Computed values

compound	symmetry	case	theory	remark	result	measured
WMoCo3Ru3	P-6m2	at 20 GPa	DFT (PBE)	-	density of states within about 0.2 eV of the Fermi level 0.734 states/eV per atom	-
hafnia (HfO2)	-	two-dimensional structure	DFT (PBE)	-	mean distance to the nearest neighbour 2.115 Å; height between the outermost atoms 1.944 Å; lattice constant a 3.254 Å; mean distance from the O site to its 3 nearest neighbours 2.115 Å	-
scandium gallium aluminum nitride ScGa2Al2N5	R3m	P = 10 GPa	DFT (PBE)	-	computed band gap 2.9 eV	-
CuAsF4	R-3m	-	DFT (r2SCAN)	-	computed band gap 0.8 eV	-
intermetallic PdNi5Al6	C2/m	(010) biaxial strain, ε = -0.75%	DFT (LDA)	-	computed band gap 0.0 eV	-
barium zirconium titanium oxide Ba2ZrTiO6	Fm-3m	-	MACE-MPA-0+D3(BJ) (machine-learned potential)	-	volume 14 Å³/atom	-
In2Ga2NAs3	Pm	-	DFT (PBEsol)	-	density 5.830 g/cm³; mean distance to the nearest neighbour 2.284 Å; lattice constant a 5.465 Å; lattice constant b 3.911 Å; lattice constant c 8.102 Å; β of the conventional cell 90.43 °	-
Si11GeN16	P1	+2% uniaxial strain along [001]	DFT (r2SCAN)	-	longest distance from N to its first shell of neighbours 1.842 Å; mean transverse strain -0.481 %	-
MnP-type tungsten phosphide	Pnma	-	DFT (PBE)	-	density of states within about 0.2 eV of the Fermi level 0.416 states/eV per atom	-
intermetallic RhCo	R-3m	-	DFT (PBE)	-	volume 13 Å³/atom	-
Cd2ZnS2Se	P3m1	-	GLLB-SC	-	mean electron effective mass 0.15 m_e	-
MgZn3F8	Immm	-	DFT (PBE)	-	density 4.293 g/cm³; mean distance to the nearest neighbour 2.036 Å; lattice constant a 6.323 Å; lattice constant b 6.745 Å; lattice constant c 6.756 Å; mean distance from the Zn site to its 6 nearest neighbours 2.070 Å	-
HfSi2N4	Pm	fixed GeSi2N4 cell	HSE06@PBE	-	computed smallest direct gap 3.412 eV	-
lead zinc selenide PbZnSe2	P3m1	-	HSE06@PBE	-	computed band gap 1.0 eV	-
SrGeAs2	P3m1	-	DFT (PBE)	doubtful: it includes the strain energy of another functional's geometry	formation energy -0.2 eV/atom	-
Ti11VO24	Pmm2	-	DFT (PBE)	-	volume 13 Å³/atom	-
tin silicide SnSi3	P3m1	-	DFT (PBE)	-	volume 24 Å³/atom	-
scandium indium nitride ScInN2	R-3m	-	DFT (PBE)	doubtful	mean electron effective mass 0.22 m_e	-
lanthanum rhodium arsenide LaRhAs	I41md	-	PET-OMat-S (machine-learned potential)	-	volume 22 Å³/atom	volume 21.84 Å³/atom (diffraction)
In2B4N3Sb3	P3m1	-	r2SCAN+rVV10	-	density 5.975 g/cm³; mean distance to the nearest neighbour 1.982 Å; lattice constant a 3.199 Å; lattice constant c 21.33 Å; mean distance from the B site to its first shell of neighbours 2.318 Å	-
tantalum titanium niobium silicide TaTi2NbSi8	Amm2	-	DFT (PBEsol)	-	formation energy -0.6 eV/atom	-
zirconium aluminum molybdenum nitride ZrAlMo4N6	P-3m1	-	DFT (PBEsol)	-	density 8.205 g/cm³; mean distance to the nearest neighbour 2.132 Å; lattice constant a 2.862 Å; lattice constant c 16.72 Å; mean distance from the Al site to its 6 nearest neighbours 2.027 Å	-
HfGe2SiO8	Pmmm	-	DFT (PBE)	-	density 6.486 g/cm³; mean distance to the nearest neighbour 1.894 Å; lattice constant a 2.935 Å; lattice constant b 6.468 Å; lattice constant c 6.471 Å; mean distance from the Hf site to its 6 nearest neighbours 2.025 Å	-
PbHgS2	R-3m	at 4 GPa	DFT (LDA)	-	lowest optical phonon at the zone centre (negative if imaginary) 68.01 cm⁻¹	-
PtPdNi2Ge4	Pm	-3% uniaxial strain along [001], other dimensions held	MACE-MPA-0 (machine-learned potential)	-	energy relative to the unstrained cell 7.034 meV/atom; uniaxial stress, positive in tension -5.058 GPa	-
In5GaSb6	C2/m	at 0.5 GPa	DFT (r2SCAN)	-	volume 27 Å³/atom	-
intermetallic Cu15Al4	P4/mmm	(001) biaxial strain, ε = +4.5%	EAM (force field)	-	volume 13 Å³/atom	-
InAlPAs	P3m1	-	GFN1-xTB (tight binding)	without LO-TO splitting	highest zone-center phonon frequency 385 cm-1	-
magnesium zirconium oxide MgZr2O5	Cmcm	-	GLLB-SC	doubtful	hole mass (harmonic mean over directions) 1.354 m_e	-
intermetallic RuPt	P4/mmm	(001) biaxial strain, ε = +0.8%	DFT (r2SCAN)	without LO-TO splitting	highest zone-center phonon frequency 202 cm-1	-
cadmium tin oxide CdSnO2	P4mm	-	DFT (LDA)	-	formation energy -1.2 eV/atom	-
Sn5C3	P-43m	-	DFT (PBE)	-	density 6.264 g/cm³; mean distance to the nearest neighbour 2.352 Å; lattice constant a 5.506 Å; mean distance from the Sn site to its 4 nearest neighbours 2.443 Å	-